First-principles data

compound	symmetry	functional	result	observed
YAP (yttrium monoaluminate)	-	HSE06 hybrid DFT	calculated least direct gap 7.46 eV; density 5.37 g/cm³; energy above competing phases 7 meV/atom	density 5.35 g/cm³ (orthorhombic perovskite)
Ca2InPN4	Pmn21	HSE06 hybrid DFT	calculated least direct gap 2.17 eV; density 4.11 g/cm³; energy above competing phases 165 meV/atom	-
Ca2AsCl	R-3m, no. 166	HSE06 hybrid DFT	calculated least direct gap 2.13 eV	-
Ba2ZnTeO6	Fm-3m, no. 225	r2SCANh	calculated least direct gap 2.58 eV; calculated band gap with spin-orbit coupling 2.58 eV; density 6.98 g/cm³; energy above competing phases -47 meV/atom	Ba2ZnTeO6 (12-layer polytype, R-3m): band gap 3.52 eV (powder, UV-visible absorption)
Li3Ca2SbO6	Fddd, no. 70	r2SCAN meta-GGA	calculated least direct gap 4.11 eV	-
rock-salt germanium monotelluride	-	HSE06 hybrid DFT	calculated least direct gap 0.54 eV	-
orthorhombic MgSiN2	Pna21	HSE06 hybrid DFT	calculated least direct gap 6.02 eV	MgSiN2 (Pna21): smallest direct gap 6.35 eV (film, optical transmittance)
ZnPt3O6	Cmmm, no. 65	HSE06 hybrid DFT	calculated least direct gap 1.27 eV	-
BaLaFeO4	I4mm, no. 107	HSE06 hybrid DFT	calculated least direct gap 3.47 eV; density 6.46 g/cm³; energy above competing phases 47 meV/atom	-
LiTl4F5	P-1, no. 2	HSE06 hybrid DFT	calculated least direct gap 3.51 eV	-
MoO2	Pnma	HSE06 hybrid DFT	calculated least direct gap 1.64 eV	-
rhombohedral aluminium carbide	-	HSEsol	calculated least direct gap 2.86 eV; density 3.02 g/cm³; energy above competing phases -183 meV/atom	density 2.99 g/cm³ (specific gravity)